First-principles data

rhombohedral Fe2Co2Ni in R3m, -1.2% biaxial strain in the (0001) plane by TPSS => mean density of states in a window of roughly ±0.2 eV centred on EF 0.952 states/eV per atom, near-EF spin polarization -39.54 %, highest spin moment of any atom 2.424 Bohr magnetons
monoclinic Ag2CdGeS3Te in Cm by DFT (r2SCAN) => volume per atom 24.9 Å3/atom
tetragonal Ag5SbO4S in P4/nmm by SevenNet-l3i5 (machine-learned potential) => bulk modulus B 47 GPa
Mg5Cd3 in Cmmm by DFT (r2SCAN) => theoretical density 4.486 g/cm3, mean nearest-neighbour distance 3.007 Å, unit-cell parameter a 8.041 Å, b 9.226 Å, c-axis lattice parameter 4.579 Å, average first-shell bond length around the Cd site 3.198 Å
hexagonal NiAuPd3In in P-6m2 by WC (remark: doubtful: it includes the strain energy of another functional's geometry) => enthalpy of formation -0.13 eV/atom
rhombohedral Ag3AuSe2 in R32 by r²SCAN-L (remark: doubtful: the gap is so narrow that the bands may be crossed or inverted) => calculated bandgap energy 0.08 eV [experiment: Ag3AuSe2 (I4132): band gap 0.9 eV (powder, diffuse reflectance)]
tetragonal Au5Al in P4/mmm by MS-B86bl => enthalpy of formation -0.21 eV/atom
trigonal Li2AgF3 in P-3m1, at 4.5 GPa by hybrid DFT (HSE06) => calculated bandgap energy 3.98 eV
monoclinic CoTi2Te4 in C2/m by DFT-PBEsol => bulk modulus B 82 GPa
monoclinic Cu4AlInS6 in Cm, +1% uniaxial strain along [001] by DFT (r2SCAN) => mean density of states in a window of roughly ±0.4 eV centred on EF 0.524 states/eV per atom, energy difference ΔE with respect to the unstrained lattice 0.488 meV per atom, σ (uniaxial, tension positive) 0.789 GPa
monoclinic NaCrHfTe4 in Cm by DFT (r2SCAN) => enthalpy of formation -0.84 eV/atom
rhombohedral LiLu2FeO6 in R-3, spins up-up-down by hybrid DFT (HSE06) => calculated bandgap energy 2.53 eV
trigonal W2MoS5Te in P3m1 by PET-OMat-S (machine-learned potential) (remark: doubtful: it includes the strain energy of another functional's geometry) => enthalpy of formation -0.67 eV/atom
orthorhombic Mg3S2Te in Immm by hybrid DFT (HSE06) => calculated Eg^dir 1.666 eV
orthorhombic Sr3PtAl2InPb2 in Amm2 by LAK (remark: doubtful: it includes the strain energy of another functional's geometry) => enthalpy of formation -0.54 eV/atom
triclinic C8H12S4 in P-1 by r²SCAN+D3(BJ) => volume per atom 11.0 Å3/atom
double perovskite Ba2MnWO6 in Fm-3m by AM05 (remark: not the ground state) => highest spin moment of any atom 4.048 Bohr magnetons [experiment: ordered moment 4.5 μB (cubic double perovskite, for Mn, 2 K, neutron powder diffraction)]
orthorhombic FeCo2Pt5 in Cmmm by PBEsol+DMFT => largest persistent d-electron local moment in the paramagnet 2.627 Bohr magnetons, max. instantaneous d moment 2.837 Bohr magnetons
monoclinic CsCrAs2S7 in C2 by DFT (LDA) (remark: not the ground state; doubtful: it includes the strain energy of another functional's geometry) => enthalpy of formation -0.41 eV/atom
rhombohedral BaSrSTe in R3m by PET-MAD-S 1.6+D3(BJ) (machine-learned potential) (remark: without LO-TO splitting) => maximum zone-center phonon frequency (no LO-TO splitting) 191 cm^-1
hexagonal Ni7Sb in P-6m2 by PBEsol+DMFT => calculated bandgap energy 0.00 eV
CoCuIn in I4mm by hybrid DFT (HSE06) => lowest ω_opt(Γ) (< 0 if imaginary) 154.4 cm^-1
monoclinic ZrNbV4 in Cm by DFT (r2SCAN) => volume per atom 15.7 Å3/atom
Cu2Sb-type MnAlGe in P4/nmm, +0.5% uniaxial strain along [100] by DFT-PBEsol => volume per atom 14.4 Å3/atom [experiment: unstrained MnAlGe (P4/nmm): volume 15.15 Å³/atom (diffraction)]
trigonal SnMo3S6Te2 in P3m1 by r²SCAN+D3(BJ) => volume per atom 20.6 Å3/atom
B1 cadmium(II) selenide by rev-vdW-DF2 => volume per atom 23.1 Å3/atom [experiment: CdSe (P63mc): volume 28.05 Å³/atom (diffraction)]
trigonal Mg2TaO3 in P-3m1 by DFT (r2SCAN) => bulk modulus B 213 GPa
monoclinic C6H11Cl3O2 in P2_1/c, at 2 GPa by optPBE-vdW => calculated Eg^dir 5.439 eV
orthorhombic ordered Sn0.5Si0.5O2 in Cmmm by hybrid DFT (HSE06) => enthalpy of formation -2.08 eV/atom
AuSi4P2 in C2/m by RPA@r²SCAN => enthalpy of formation 0.15 eV/atom
monoclinic Zr2VS4Te2 in Cm, +3% shear strain between [010] and [001] by rev-vdW-DF2 => magnetic moment per atom 0.14 μB per atom
monoclinic Ni7Zn3 in C2/m, no spin by DFT (LDA) (remark: doubtful: it includes the strain energy of another functional's geometry) => total energy relative to the FM-initialised calculation 1.39 meV per Ni atom